GGA-PBE gives hexagonal MoP an atomic volume of 15 A^3/atom. In experiments on MoP (P-6m2), the volume is 14.35 Å³/atom (diffraction).
GGA-PBE gives orthorhombic vanadium silicide VSi [Cmmm, #65] (constrained to the TiSi lattice) a theoretical VBM–CBM gap of 0.0 eV.
GGA-PBE predicts that monoclinic Pb₂Hg₂Se₃Te [Pm, #6] (remark: doubtful) has a CBM effective mass of 0.12 mₑ.
GGA-PBE predicts that diamond-cubic Ge [Fd-3m] has a crystallographic density Dx of 5.030 g/cm³, a mean nearest-neighbour (NN) spacing of 2.497 Å, a lattice constant a of 5.767 Å and a shortest Ge nearest-neighbor distance of 2.497 Å. Experiment gives it a density of 5.3267 g/cm³ (diamond, 300 K) and a = 5.658 Å (diamond, table headed low temperature).
GGA-PBE gives Pb3ZrTi2O9 [Cmm2] (at 7.5 GPa) a lattice constant a of 5.581 Å, a unit cell dimension c of 4.162 Å, a crystallographic density Dx of 8.137 g/cm³, a mean nearest-neighbour (NN) spacing of 2.024 Å, a distance from Zr to its farthest first-shell neighbor of 2.078 Å and a volume strain εV of -9.443 %.
GGA-PBEsol gives Y5Ni2Bi [I4/mcm] (-2.4% biaxial strain in the (001) plane) (remark: doubtful: the average over energy may be far from the value at the Fermi level itself, and can even change the other way) a N(E) within ~0.4 eV of EF of 1.025 states/eV per atom.
revPBE gives cubic Ta-Fe compound TaFe₂ [Fd3̄m, #227] a N(E) within ~0.2 eV of EF of 1.156 states/eV per atom, a spin polarisation near the Fermi level of -38.11 % and a highest spin moment of any atom of 1.621 μB.
MACE-MPA-0 (machine-learned potential) gives monoclinic hafnium tungsten vanadium oxide Hf₂WVO₈ [C2/m, #12] a min. optical phonon freq. at Γ (imag. as negative) of -95.78 cm-1.
HSE06@PBE predicts that monoclinic magnesium zinc zirconium oxide MgZnZr₂O₆ [Cm, #8] has a theoretical VBM–CBM gap of 4.8 eV.
GGA-PBE predicts that orthorhombic Na₂Bi₂S₃Se [Imm2, #44] (uniaxially strained by +1.6% along [001]) has a distance from S to its farthest first-shell neighbor of 3.362 Å and a mean transverse strain ε_trans of -0.173 %.
GGA-PBEsol predicts that Ba3ZrTi2O9 [Pmm2] (+2% uniaxial strain along [001]) has a CBM effective mass of 0.71 mₑ.
GGA-PBEsol predicts that spinel MgY₂S₄ [Fd3̄m, #227] has a total (electronic + ionic) dielectric constant of 13.